Computed values

SnGe2Te3 [No. 8] was studied in GGA-PBEsol, where its min. internuclear distance equals 2.830 angstrom. the (110) CrB-type zirconium monosilicide surface (thickness t = 3.5 Å) was studied in GGA-PBEsol, where its mean density of states in a window of roughly ±0.2 eV centred on EF equals 0.974 states/eV per atom. Within GGA-PBEsol, a P atom occupying an O lattice site (PO) in stishovite (silicon(IV) oxide) (substituted fraction x = 1/16) is found to have a total spin magnetic moment of the cell of 0.999 Bohr magnetons and a maximum local spin moment of 0.399 Bohr magnetons. In the lab, GaSb (P63mc) shows a band gap of 0.84 eV (nanostructure, monochromated valence EELS onset). wurtzite gallium(III) antimonide was studied in HSE06, where its computed Eg (direct) equals 0.744 eV. Within GGA-PBEsol, VRu2Fe [Fm-3m] is found to have a unit cell dimension a of 5.908 angstrom. Within GGA-PBEsol, Te substituting for I in Ca3PI3 [I4132] (1 in 12) is found to have a unit cell dimension a of 12.18 angstrom, an average bond length at the dopant site (4 nearest neighbors) of 3.094 angstrom and a lattice volume change on a per-atom basis of -0.194 %. Within r²SCAN, a neutral Sn vacancy (site 3 of 3) in Sn3SiGe4 [Cm] (32-atom cell) (remark: doubtful) is found to have a total spin magnetic moment of the cell of 0.369 Bohr magnetons and a maximum local spin moment of 0.048 Bohr magnetons. KNaLa2Ti4O12 [No. 44] was studied in GGA-PBE, where its energy of mixing ΔE_mix (reference states: KLaTi2O6 and NaLaTi2O6, both in space group Amm2) equals 1.082 meV atom⁻¹.